Computed values

compound  symmetry  system  functional  remark  volume [Å3/atom]  experiment
Al2Cu2IrNiW2  P-4m2  -  r²SCAN  -  13.5  -
O3PtSr  Imma  -  r²SCAN  -  12.5  -
FeHfInIr  F-43m  (110)-plane biaxial strain: -2.4%  HSE  -  15.4  -
CdMgSc8Zr2  I4/mmm  -  r²SCAN  -  23.7  -
CoIrNb2  P4/mmm  -  HSE  -  14.7  -
Au2BaSe2SiTe2  C2  -  r2SCAN+D3(BJ)-ATM  -  30.1  -
MgAg2SiS4  I-4  -  PET-OMat-S (machine-learned potential)  -  22.1  -
S2SeTe2Zn5  R3m  -  Stillinger-Weber (force field)  -  23.9  -
MgO6Zn5  P-3m1  -  rigid-ion Morse (force field)  -  9.1  -
orthorhombic lanthanum scandium oxide  Pnma  +2.4% strain applied along the [010] axis  r2SCAN+D3(BJ)-ATM  -  13.4  unstrained LaScO3 (Pnma): volume 13.31 Å³/atom (diffraction)
Hg2Se3Zn  P3m1  -  SOGGA  -  26.4  -
Al2Au2SeTe3  P3m1  -  r2SCAN+rVV10  doubtful: it relaxed to a cell whose proportions differ from the given one's by over 8%  28.4  -
InAlP2  P-4m2  +1% biaxial strain in the (110) plane  BEEF-vdW  -  23.8  -
cubic columbium carbide  -  (110)-plane biaxial strain: +2%  r2SCAN+D3(BJ)  -  11.4  unstrained NbC (Fm-3m): volume 11.16 Å³/atom (diffraction)
In4NPAs2  I-4  -  GFN1-xTB (tight binding)  -  24.2  -
Ba3MgO  Pm-3m  (001)-plane biaxial strain: +2%  HSE  -  35.5  -